KAlF₄ (potassium tetrafluoroaluminate) in I-4m2, (100) surface plane, t_film = 7.3 Å by HSE06@PBE -> ionisation energy 10.9 eV
Sc2InGaN4 in I4/mmm by DFT-PBE -> volumetric mass density 5.932 g/cm³, ⟨dNN⟩ 2.210 Å, cell parameter a 4.525 Å, c 9.036 Å, avg. distance from In to its 6 NNs 2.306 Å, avg. distance from Ga to its 6 NNs 2.217 Å
In₂GaSbAs₂ in P3m1, (11-20) surface plane, t_film = 4.3 Å by PW91 (remark: doubtful: it includes the strain energy of another functional's geometry) -> surface energy σ 0.3 J/m^2
YAlO₃ (yttrium orthoaluminate) in R-3c, (11-20) surface plane, t_film = 7.9 Å by WC (remark: doubtful: it includes the strain energy of another functional's geometry) -> surface energy σ 1.6 J/m^2
KNa₂CoF₆ in Fm-3m by DFT-PBEsol (remark: doubtful) -> near-Fermi-level density of states (DOS, window half-width ≈ 0.4 eV) 0.448 states/eV per atom, spin polarization ratio near the Fermi energy -75.51 %
orthorhombic lanthanum scandate, (001) surface plane, t_film = 11.3 Å by HSE06+D3(BJ)-ATM -> computed direct band gap 5.140 eV; vs experiment: bulk LaScO3 (Pnma): band gap 6.0 eV (onset of optical conductivity)
AuAg in P-6m2 by DFT-PBE -> cell parameter a 2.936 Å, c 4.797 Å
SnGe₂Se₂Te in P3m1 by PET-OMAD-S (machine-learned potential) -> polycrystalline shear modulus in the Voigt-Reuss-Hill approximation 20.92 GPa, Young's modulus (Voigt–Reuss–Hill average) 53.64 GPa, elastic stiffness coefficient c11 86.35 GPa, elastic stiffness coefficient c12 24.55 GPa, elastic stiffness coefficient c13 32.16 GPa, elastic stiffness coefficient c33 40.83 GPa
TiWSi4 in F222, (110) surface, 6.1 Å film by DFT-PBE -> E_vac − EF 4.3 eV
Ge₄NF₄Cl in Cm by rVV10 -> cell volume per atom 20 Å^3/atom
LiZnP (lithium zinc phosphide), thin (110)-oriented layer, t ≈ 14 Å, outermost Li atoms replaced with In by DFT-PBE -> electron affinity χ 3.0 eV
ordered Sb₂Se₁.₅Te₁.₅ in P2/m, atomically thin sheet, 1L by HSE03 -> computed direct band gap 0.765 eV
ordered W₀.₅Mo₀.₅Si₂ in C2/m, neutral tungsten vacancy (VW), 36-atom cell, chemical potentials of the pure elements by DFT-PBEsol -> formation enthalpy 3.3 eV
SnGe3I8 in R-3m, sheet, 1 layer by PBE0@PBE -> computed direct band gap 3.822 eV
ScAlO₃ (scandium aluminate) in R3m, (11-20) surface plane, t_film = 8.0 Å by DFT-PBEsol -> ⟨dNN⟩ 1.871 Å, extent of the slab's atomic coordinates along the surface normal 7.686 Å, shortest interatomic distance 1.751 Å
CoCuFe4O8 in F-43m by DFT-PBE -> magnetization M 0.6 μB per atom; vs experiment: Cu0.5Co0.5Fe2O4 (alloy, spinel, Fd-3m): saturation moment per atom 0.34207 μB (powder, 298 K, room-temperature value, SQUID magnetometry)
AuCuAl₄ in I422, neutral copper-on-aluminum antisite defect (CuAl), cell size N_atoms = 24 by DFT-PBEsol -> average outward relaxation of the first-neighbor shell around the defect 0.008 Å, max. displacement of host atoms 0.170 Å
SnO₂ (tin dioxide) in P3₂21, (0001) surface plane, t_film = 6.4 Å by DFT-PBE -> electron affinity χ 6.5 eV; vs experiment: SnO2 (P42/mnm): electron affinity 4.5 eV
Ni (nickel), (111) surface plane, t_film = 6.0 Å by DFT (LDA) -> E_vac − EF 5.3 eV; vs experiment: work function 5.22 eV (fcc, single crystal, (111) face, thermionic emission)
Cu2Sb-type manganese aluminum germanide, (100) surface plane, t_film = 5.8 Å by DFT (LDA) -> near-Fermi-level density of states (DOS, window half-width ≈ 0.2 eV) 0.845 states/eV per atom, spin polarization ratio near the Fermi energy -29.71 %, largest single-site spin moment (m_max) 2.959 μB
TiCrP in P-62m, copper substituting for chromium (CuCr), 1/9 substitution by PET-OMat-S (machine-learned potential) -> substitution energy E_sub 0.9 eV
InGaSeTe in Cm, sheet, 1 layer by PBE+D3(BJ) -> electron affinity χ 4.1 eV
WS₂ (tungsten disulfide) in P6₃/mmc, atomically thin sheet, 1L by PBE+D3(BJ) -> ⟨dNN⟩ 2.411 Å, thickness between the outermost atoms 3.155 Å, cell parameter a 3.158 Å
CoPdNi in P3m1 by DFT-PBEsol (remark: without LO-TO splitting) -> highest Γ-point phonon frequency 280 cm⁻¹